Calculated properties

| Compound | Symmetry | System | measured | Functional | Remark | Result |
|---|---|---|---|---|---|---|
| rock salt CaS | Fm-3m | -0.8% isotropic strain within the (111) plane | unstrained CaS (Fm-3m): smallest direct gap = 5.3 eV | GW (G0W0@LDA) | - | computed minimum direct band gap 4.939 eV |
| TiHfCP | P3m1 | - | - | r²SCAN | - | formation energy per atom -0.95 eV/atom |
| B2 AuY | - | - | - | AM05 | without LO-TO splitting | maximum zone-center phonon frequency (no LO-TO splitting) 105 cm⁻¹ |
| Ba2ZnN2 | I4/mmm | - | - | PBEsol | without LO-TO splitting | maximum zone-center phonon frequency (no LO-TO splitting) 647 cm⁻¹ |
| wurtzite ZnS | P63mc | started as wurtzite | - | MS2 | - | total energy per atom referenced to the zinc-blende (B3) structure 2.45 meV per atom |
| SnSi3O8 | Immm | - | - | PBEsol | - | formation energy per atom -2.44 eV/atom |
| TaWTi2 | F-43m | - | - | r²SCAN | doubtful | lowest zone-center optical phonon frequency (negative if imaginary) 139.8 cm⁻¹ |
| TaWC | P3m1 | - | - | r²SCAN | - | average volume per atom 13.1 Å³ per atom |
| Ti2ZrC3 | P-3m1 | - | - | r²SCAN | - | ρλ along the c-axis 22.84 10⁻¹⁶ Ω m² |
| Al4P3As | P-4m2 | - | - | r²SCAN | doubtful: it includes the strain energy of another functional's geometry | formation energy per atom -0.72 eV/atom |
| rock salt KBr | - | at 3 GPa | KBr (rock-salt, Fm-3m) at ambient pressure: band gap = 7.5 eV (approximate) | PBEsol | - | computed energy gap 4.71 eV |
| 2H-SnS2 | P-3m1 | +0.75% isotropic strain within the (0001) plane | - | LDA | - | hole effective mass (harmonic mean over directions) 0.581 m_e; total energy per atom referenced to zero strain 1.134 meV per atom; half-trace of the in-plane stress tensor (compression negative) 1.107 GPa |
| wurtzite CdTe | P63mc | at 4.5 GPa | CdTe (F-43m) at ambient pressure: volume = 34.01 Å³/atom (diffraction) | LDA | - | average volume per atom 30.1 Å³ per atom |
| Ge | - | at 1 GPa | Ge (Fd-3m): a = 5.657 Å (single crystal, p-type, net acceptors 3e16 cm-3); Ge (diamond structure, Fd-3m) at ambient pressure: density = 5.4 g/cm³ | PBEsol | - | unit-cell edge length a 5.644 Å; theoretical density 5.366 g/cm³; average nearest-neighbor distance 2.444 Å; smallest first-neighbour distance of germanium 2.444 Å; distance from germanium to the furthest atom in its first coordination sphere 2.444 Å; ΔV/V0 -1.433 % |
| InGa3As4 | P-4m2 | - | - | PBEsol | - | Voigt–Reuss–Hill shear modulus 36.81 GPa; isotropic Young's modulus in the Voigt–Reuss–Hill (VRH) scheme 92.74 GPa; elastic tensor component C11 119.5 GPa; elastic tensor component C12 26.23 GPa; elastic tensor component C13 47.13 GPa; elastic tensor component C33 99.01 GPa |
| NiB | Cmcm | +1% biaxial strain in the (001) plane | - | PBEsol | - | lowest zone-center optical phonon frequency (negative if imaginary) 204.5 cm⁻¹; λep 0.226; electron mean free path at 300 K 11.42 nm |
| B1 SrSe | - | - | volume = 30.23 Å³/atom (diffraction) | PBEsol | - | average volume per atom 29.7 Å³ per atom |
| Zn2STe | P3m1 | at 2 GPa | - | PBEsol | doubtful | c-axis lattice thermal conductivity at 300 K 7.894 W m-1 K-1 |
| B2 MgY | Pm-3m | +2.4% uniaxial strain along [110], other dimensions held | - | r²SCAN | without LO-TO splitting | maximum zone-center phonon frequency (no LO-TO splitting) 231 cm⁻¹ |
| hexagonal Li3P | - | +1.5% isotropic strain within the (11-20) plane | - | PBE | - | hole effective mass (harmonic mean over directions) 0.593 m_e; total energy per atom referenced to zero strain 1.972 meV per atom; half-trace of the in-plane stress tensor (compression negative) 1.390 GPa |
| NaAs3 | R-3m | - | - | r²SCAN | - | hole effective mass (harmonic mean over directions) 0.126 m_e |
| TaC | P-62m | - | - | PBEsol | - | ρλ along the c-axis 11.00 10⁻¹⁶ Ω m² |
| MoNbSi | P3m1 | - | - | MACE-MPA-0 (machine-learned potential) | - | formation energy per atom 0.06 eV/atom |
| TiTaNb2 | P4mm | - | - | PET-OMat-S (machine-learned potential) | - | elastic tensor component C11 188.7 GPa; elastic tensor component C12 121.3 GPa; elastic tensor component C13 127.9 GPa; elastic tensor component C33 171.7 GPa; elastic tensor component C44 -9.94 GPa |
| Nowotny–Juza LiZnP | - | at 8 GPa | LiZnP (F-43m) at ambient pressure: a = 5.76 Å | PBEsol | - | unit-cell edge length a 5.501 Å; theoretical density 4.122 g/cm³; average nearest-neighbor distance 2.382 Å; smallest first-neighbour distance of zinc 2.382 Å; distance from zinc to the furthest atom in its first coordination sphere 2.382 Å; ΔV/V0 -8.855 % |
| NiOsAl2 | P4/mmm | - | - | rSCAN | - | computed energy gap 0.00 eV |
| InBSb2 | P-4m2 | - | - | PBEsol | - | average volume per atom 25.4 Å³ per atom |
| SiC | P-6m2 | - | SiC (phase not stated): formation enthalpy = -65.29 kJ/mol (298.15 K) | PET-OMat-S (machine-learned potential) | - | formation energy per atom 1.05 eV/atom |
| fluorite-type BaF2 | - | uniaxially strained by +3% along [110] | - | LDA | doubtful | hole effective mass (harmonic mean over directions) 3.275 m_e |
| Zr2N2S | P-3m1 | +1% biaxial strain in the (0001) plane | - | WC | - | electron effective mass m* 0.44 m_e |
| FeSi-type TcSi | - | - | - | PBE | - | DOS within ~0.2 eV of EF 0.716 states/eV per atom |
| TaVN | P4/nmm | - | - | PET-OMAD-S (machine-learned potential) | - | bulk modulus B 269 GPa |